Zr2WMoS8 (zirconium tungsten molybdenum sulfide) (Pmm2, orthorhombic) / DFT-LDA / density of states within about 0.4 eV of the Fermi energy: 0.585 states/eV per atom
tetragonal rutile VO2, yttrium-on-vanadium substitution (Y_V), 1 in 8 / r2SCAN meta-GGA / density of states within about 0.4 eV of the Fermi energy: 0.355 states/eV per atom / spin polarisation in the vicinity of the Fermi level: 99.16 % / total spin magnetic moment of the cell: 6 μ_B / max. atomic spin moment ms: 0.940 μ_B
Ti5Mo2C7 (titanium molybdenum carbide) (R-3m, rhombohedral), silicon-on-carbon substitution (Si_C) (site 4 of 4), 14.3% Si / DFT-LDA / density of states within about 0.4 eV of the Fermi energy: 0.418 states/eV per atom
intermetallic Co8Pt (I4/mmm, tetragonal), neutral cobalt vacancy (V_Co) (next to 11 Co and 1 Pt), 27-atom cell / r2SCAN+rVV10 / density of states within about 0.4 eV of the Fermi energy: 0.804 states/eV per atom / spin polarisation in the vicinity of the Fermi level: -65.12 % / total spin magnetic moment of the cell: 45.11 μ_B / max. atomic spin moment ms: 2.064 μ_B
Sc4WRu5 (P4/mmm), neutral W-on-Ru antisite (site 1 of 3), 40-atom cell / r2SCAN-L / density of states within about 0.4 eV of the Fermi energy: 0.688 states/eV per atom
intermetallic Ni3Ga7 (Im-3m, cubic), palladium-on-nickel substitution (Pd_Ni), 1 in 12 / r2SCAN meta-GGA / density of states within about 0.4 eV of the Fermi energy: 0.243 states/eV per atom
intermetallic MnPt2Cu5 (Pbam, orthorhombic), neutral platinum vacancy (V_Pt), 32-atom cell / HISS / density of states within about 0.4 eV of the Fermi energy: 0.195 states/eV per atom / total spin magnetic moment of the cell: 0.005 μ_B / max. atomic spin moment ms: 4.453 μ_B
Ti5Mo3Al4N4 (titanium molybdenum aluminum nitride) (P3m1, trigonal), gallium-on-aluminum substitution (Ga_Al) (site 3 of 4), 8.33% Ga / TASK / density of states within about 0.4 eV of the Fermi energy: 0.479 states/eV per atom
intermetallic V5Mo3 (P4/mmm, tetragonal), niobium-on-molybdenum substitution (Nb_Mo) (site 2 of 2), 1 in 12 / r2SCAN meta-GGA / density of states within about 0.4 eV of the Fermi energy: 1.132 states/eV per atom
La2Ru5Si4 (lanthanum ruthenium silicide) (Fmmm, orthorhombic) / HSE12s / density of states within about 0.4 eV of the Fermi energy: 0.190 states/eV per atom
intermetallic ScPd2Zn3 (P6/mmm, hexagonal) / LAK / density of states within about 0.4 eV of the Fermi energy: 0.534 states/eV per atom
Sr3Fe2O4Cl2 (I4/mmm, tetragonal) / DFT-LDA / density of states within about 0.4 eV of the Fermi energy: 0.408 states/eV per atom / spin polarisation in the vicinity of the Fermi level: -72.54 % / max. atomic spin moment ms: 3.038 μ_B; vs experiment: ordered moment = 2.82 μB (for Fe)
δ′-Ti2N, antimony-on-titanium substitution (Sb_Ti), 1 in 20 / HSE06 hybrid DFT / density of states within about 0.4 eV of the Fermi energy: 0.365 states/eV per atom
NbPdGe (niobium palladium germanide) (P-62m, hexagonal), neutral germanium vacancy (V_Ge) (next to 6 Nb and 3 Pd), 27-atom cell / r2SCAN+SOC / density of states within about 0.4 eV of the Fermi energy: 0.657 states/eV per atom
Co3AuSb12 (cobalt gold antimonide) (R-3, rhombohedral) / r2SCAN meta-GGA / density of states within about 0.4 eV of the Fermi energy: 0.419 states/eV per atom
SnGeSi4 (P-3m1, trigonal) / HSE06 hybrid DFT / density of states within about 0.4 eV of the Fermi energy: 0.044 states/eV per atom